DFT results

We ran MACE-MPA-0+D3(BJ) (machine-learned potential) on ordered Ge₀.₅Si₀.₅O₂ [Cmmm] (remark: without LO-TO splitting) and found that its top optical phonon is 879 cm⁻¹.

We ran r²SCAN on HfPd3 [R-3m] and found that its density of states within about 0.4 eV of the Fermi level is 0.200 states/eV per atom.

We ran PBE on YCoGa5 [P4/mmm] and found that its lattice constant a is 4.228 Å, its lattice constant c is 6.834 Å, its density is 6.749 g/cm³ and its mean distance to the nearest neighbour is 2.623 Å. In the lab, it shows a = 4.213, c = 6.793 Å (HoCoGa5-type tetragonal, single crystal, 296 K, single-crystal X-ray diffraction).

We ran r²SCAN on Cu₄MnFe₃O₈ [R-3m] and found that its largest spin moment on one atom is 4.120 μB.

When marcasite-type RuSb₂ [Pnnm] is calculated with r2SCAN+rVV10, the volume is 21 Å³ per atom. Experiment gives it a volume of 21.05 Å³/atom (diffraction).

When MgPb2SSe2 [P-3m1] is calculated with PBEsol, the hole mass (harmonic mean over directions) is 0.178 m_e.

We ran PET-MAD-S 1.6 (machine-learned potential) on Ba [Im-3m] and found that its longitudinal speed of sound in a polycrystal is 2.194 km/s, its transverse speed of sound in a polycrystal is 1.344 km/s and its elastic Debye temperature is 111.0 K. As measured, Ba (Im-3m) has a longitudinal speed of sound of 2080 m/s (295 K), a transverse speed of sound of 1160 m/s (W type (bcc)) and a Debye temperature of 110.5 K (0 K).

When CeGa₂ [P6/mmm] is calculated with PBEsol, the density is 7.271 g/cm³, the mean distance to the nearest neighbour is 2.700 Å, the lattice constant a is 4.250 Å and the mean distance from the Ce site to its 12 nearest neighbours is 3.191 Å. In experiments on it, a = 4.312, c = 4.316 Å (AlB2 type (C32)).

We ran PW91 on TiSiC₂ [P3m1] (remark: doubtful) and found that its mean electron mass is 0.82 electron masses.

We ran PBEsol on rutile-type WO₂ (-3% biaxial strain parallel to (110)) and found that its strain normal to the (110) plane is 0.755 %.

We ran Stillinger-Weber (force field) on Cd₂Hg₂ZnTe₅ [Imm2] (remark: without LO-TO splitting) and found that its top optical phonon is 256 cm⁻¹.

We ran PBE on a sheet of GeSe (-1.5% biaxial strain in its plane) and found that its lowest optical phonon at the zone centre (negative if imaginary) is 71.25 cm⁻¹.

We ran MACE-MPA-0 (machine-learned potential) on Fe₁₃Sn₃ [Pm-3m] (at 10 GPa) and found that its volume is 13 Å³ per atom.

We ran PET-OMat-S+D3(BJ) (machine-learned potential) on ordered In₀.₈Ga₀.₂P [Cm] (-1.5% biaxial strain parallel to (010)) and found that its volume is 24 Å³ per atom.

We ran PBEsol0 on SiO₂ [P3₁21] (at 5 GPa) and found that its computed band gap is 8.4 eV. Experiment gives SiO2 (quartz, P3121) at ambient pressure a band gap of 9.0 eV (approximate).

When GeSi₂O₆ [C2] (+4.5% shear, axes [100] and [010]) is calculated with PBE, the mean electron mass is 0.54 electron masses.